According to GGA-PBEsol, TlInCdGeSe4 (space group I222) has a volume of 26 Å³ per atom.
According to PET-OMat-S (machine-learned potential), Ti2Si5C7 (space group R3m) has a volume of 11 Å³ per atom.
At the GGA-PBEsol level, CsNaCd2Sb2 (space group P-3m1, no. 164) (under uniaxial strain of -3% in the [1-100] direction) shows a volume of 31 Å³ per atom.
At the HISS level, CaPbSeS (space group P4mm) shows a volume of 26 Å³ per atom.
According to rigid-ion Morse (force field), Ca2Ti2SnO8 (space group C2/m, no. 12) (under uniaxial strain of -3% in the [001] direction) has a volume of 13 Å³ per atom.
According to GGA-PBEsol, anatase HfO2 has a volume of 14 Å³ per atom. In experiments on HfO2 (P21/c), the volume is 11.53 Å³/atom (diffraction).
At the GGA-PBEsol level, Sn2Pb3Si3 (space group Amm2, no. 38) (-1.5% (001) biaxial strain) shows a volume of 30 Å³ per atom.
According to r²SCAN, CaPdGa (space group P2_1/c, no. 14) has a volume of 21 Å³ per atom.
According to GGA-PBEsol, Y2Pt3PdGa2 (space group P3m1, no. 156) has a volume of 18 Å³ per atom.
At the r²SCAN level, Sc4BiS3 (space group I4/mmm, no. 139) (under uniaxial strain of +1% in the [110] direction) shows a volume of 20 Å³ per atom.
According to HSE, orthorhombic tridymite (SiO2) (space group C222_1, no. 20) (+2.4% (010) biaxial strain) has a volume of 16 Å³ per atom. As measured, unstrained SiO2 (C2221) has a volume of 15.08 Å³/atom (diffraction).
According to PBEsol+D3(BJ), Ca2SnO4 (space group Pbam, no. 55) has a volume of 13 Å³ per atom. Experimentally, it has a volume of 13.02 Å³/atom (diffraction).
At the SevenNet-l3i5 (machine-learned potential) level, YSe (space group P6_3mc, no. 186) (remark: doubtful: it relaxed to a cell whose proportions differ from the given one's by over 8%) shows a volume of 31 Å³ per atom. In the lab, YSe (Fm-3m) shows a volume of 23.76 Å³/atom (diffraction).
According to PET-MAD-S 1.6 (machine-learned potential), ordered W0.75Mo0.25Si2 (space group Cmmm, no. 65) (+2.4% (010) biaxial strain) has a volume of 14 Å³ per atom.
At the PET-OMat-S (machine-learned potential) level, Cd2Hg4S3Se3 (space group P3m1, no. 156) (+1.2% (0001) biaxial strain) shows a volume of 29 Å³ per atom.
At the OFR2 level, Mo2AsN (space group Pmm2) shows a volume of 13 Å³ per atom.
According to GGA-PBEsol, Cu5SnSi (space group P4/mmm, no. 123) (under uniaxial strain of -3% in the [110] direction) has a volume of 14 Å³ per atom.
At the GGA-PBEsol level, VCrMnGe (space group F-43m) (-1.2% uniaxial strain along [110]) (remark: doubtful) shows a volume of 12 Å³ per atom.
At the HSE level, UNi2Ge2 (space group I4/mmm, no. 139) (remark: not the ground state) shows a volume of 16 Å³ per atom. Experimentally, it has a volume of 15.96 Å³/atom (diffraction).
At the MEAM (force field) level, Mn2FeCo4Ni5 (space group Pmm2, no. 25) (+1.5% (001) biaxial strain) shows a volume of 11 Å³ per atom.
At the r2SCAN+SOC level, Hf2GaC (space group R3m, no. 160) (at 6 GPa) shows a volume of 16 Å³ per atom.
At the r²SCAN level, Be3CdZn3S7 (space group R3m) shows a volume of 18 Å³ per atom.
According to GGA-PBEsol, Ba5Ga5Al (space group P-6m2) has a volume of 30 Å³ per atom.
At the r²SCAN level, TiRh2Al5 (space group Cm, no. 8) shows a volume of 15 Å³ per atom.